{"compound": "beta1-potassium hexafluorouranate(IV)", "method": "PBEsol+SOC", "remark": "doubtful: the moment doesn't fit the electron count, so bands are partly filled on this k-mesh", "maximum local spin moment [μB]": 1.565, "max. abs. orbital moment on a single atom [μB]": 2.898}
{"compound": "(101) Mg₅Pd surface", "space_group": "P4/mmm, #123", "system": "12.4 Å thin film", "method": "PBEsol", "surface formation energy [J/m^2]": 0.91}
{"compound": "MgZn₄O₅", "space_group": "Immm, #71", "system": "Al_Zn center (site 1 of 2), sublattice concentration 1/20", "method": "SevenNet-0 (machine-learned potential)", "substitution energy E_sub [eV]": -2.56}
{"compound": "(100) Zr₂N₂O surface", "space_group": "C2/m, #12", "system": "15.6 Å thin film", "method": "r²SCAN", "electron affinity [eV]": 2.46}
{"compound": "(10-10) ScIrSn surface", "space_group": "P-62m, #189", "system": "13.0 Å thin film", "method": "BEEF-vdW", "remark": "doubtful: it includes the strain energy of another functional's geometry", "surface formation energy [J/m^2]": 1.41}
{"compound": "BaPtGaSn₂", "space_group": "I4mm, #107", "method": "HSE06", "formation enthalpy [eV/atom]": -0.77}
{"compound": "Cr2Rh3Pt4", "space_group": "C2/m", "method": "r²SCAN", "remark": "not the ground state; doubtful", "magnetic moment per atom [μB/atom]": 0.41}
{"compound": "Cd₂Hg₃Zn₃Te₈", "space_group": "P-4, #81", "method": "SCAN", "calculated widest gap in the density of states around E_F [eV]": 0.304, "calculated ε(lowest unoccupied) − ε(highest occupied) [eV]": 0.304}
{"compound": "SnSi3Ge4", "space_group": "Fmm2", "system": "In substituting for Sn, 1 in 4", "method": "PBEsol", "substitution energy E_sub [eV]": 0.49}
{"compound": "AgIn2SbTe2", "space_group": "Cmc21", "system": "(110) surface, 13.7 Å film", "method": "r²SCAN+D4", "remark": "doubtful: it includes the strain energy of another functional's geometry", "surface formation energy [J/m^2]": 0.31}
{"compound": "copper chromium disulfide", "space_group": "R3m, #160", "method": "r²SCAN", "remark": "doubtful: it includes the strain energy of another functional's geometry", "formation enthalpy [eV/atom]": -0.76}
{"compound": "(010) Sc₃RhCo₂Ge₃ surface", "space_group": "Amm2, #38", "system": "22.1 Å thin film", "method": "r²SCAN+rVV10", "surface formation energy [J/m^2]": 2.37}
{"compound": "CaMgAu₂", "system": "(10-10) surface slab, approximately 9 Å thick, indexed in the ordered unit cell, with Cu on the outermost Au sites", "method": "vdW-DF-C09", "work function φ [eV]": 2.59}
{"compound": "Ti₈Ta", "space_group": "I4/mmm, #139", "method": "PET-OMat-S (machine-learned potential)", "formation enthalpy [eV/atom]": 0.07}
{"compound": "Ba₂LaZrO₆", "space_group": "C2/m, #12", "system": "Zr_Ba× center, 30 atoms/cell", "method": "r²SCAN+SOC", "DOS near E_F (about ±0.4 eV) [states/eV per atom]": 0.680}
{"compound": "CsKLaBiSe4", "space_group": "P2/m", "method": "LAK", "volume per atom [Å³/atom]": 35.1}
{"compound": "YAuSi", "space_group": "Cmc2₁, #36", "method": "r²SCAN", "volume per atom [Å³/atom]": 20.7, "experiment": "YAuSi (P63mc): volume = 20.03 Å³/atom (diffraction)"}
{"compound": "(10-10) MgHfN₂ surface", "space_group": "R-3m, #166", "system": "3.7 Å thin film", "method": "HSE03", "ionisation energy [eV]": 4.10}
{"compound": "PuAs", "space_group": "Fm-3m", "system": "(110) surface, 12.2 Å film", "method": "r²SCAN", "magnetic moment per atom [μB/atom]": 2.50}
{"compound": "sulvanite-type copper vanadium telluride", "method": "DD-RSH-CAM", "calculated widest gap in the density of states around E_F [eV]": 1.209, "calculated ε(lowest unoccupied) − ε(highest occupied) [eV]": 1.209}
{"compound": "Ba₂ScZrO₆", "space_group": "Fm-3m, #225", "system": "Zrᵢ× center, 30 atoms/cell", "method": "r²SCAN", "DOS near E_F (about ±0.4 eV) [states/eV per atom]": 0.098}
{"compound": "Ba2CN2BrCl", "space_group": "P1", "method": "HSE06", "remark": "doubtful", "m_h* (harmonic average over directions) [m_e]": 7.104}
{"compound": "Nb₂WMo₃", "space_group": "Cmmm, #65", "method": "r²SCAN+SOC", "volume per atom [Å³/atom]": 16.4}
{"compound": "HgTeO3", "space_group": "P-1", "system": "Ga substituting for Hg (5-fold site), 1 in 8", "method": "r²SCAN+D3(BJ)", "remark": "doubtful: it includes the strain energy of another functional's geometry", "substitution energy E_sub [eV]": -2.07}
{"compound": "ilmenite-type zinc metasilicate", "system": "Cd_Si center, sublattice concentration 1/14", "method": "r²SCAN+D3(BJ)", "total magnetization of the cell [μB]": 2, "maximum local spin moment [μB]": 0.230}
{"compound": "Mn₂Cl₂BrI", "space_group": "Cm, #8", "system": "Br_I× center, 24 atoms/cell", "method": "r²SCAN+rVV10", "total magnetization of the cell [μB]": 0.000, "maximum local spin moment [μB]": 4.581}
{"compound": "germanium oxide", "system": "(001) surface slab, ~10 Å thick, outermost O replaced by Se", "method": "HSE06", "work function φ [eV]": 4.78}
{"compound": "MoRh6Sn", "space_group": "P4/mmm", "system": "Bi substituting for Sn, 1 in 4", "method": "PBEsol", "substitution energy E_sub [eV]": 1.25}
{"compound": "SrInN", "system": "(100) surface slab, approximately 10 Å thick, indexed in the ordered unit cell, with Ag on the outermost In sites", "method": "PBEsol", "work function φ [eV]": 3.09}
{"compound": "(11-20) Ni₂AgCuAl₆ surface", "space_group": "P3m1, #156", "system": "8.2 Å thin film", "method": "PBEsol", "calculated E_g [eV]": 0.00}
{"compound": "(110) NbPd₂ surface", "space_group": "I4/mmm, #139", "system": "11.8 Å thin film", "method": "HSEsol", "calculated E_g [eV]": 0.00}
{"compound": "TaMo₂Si₆", "space_group": "C2/m, #12", "method": "MACE-MPA-0 (machine-learned potential)", "remark": "without LO-TO splitting", "ω_max(Γ) [cm^-1]": 385}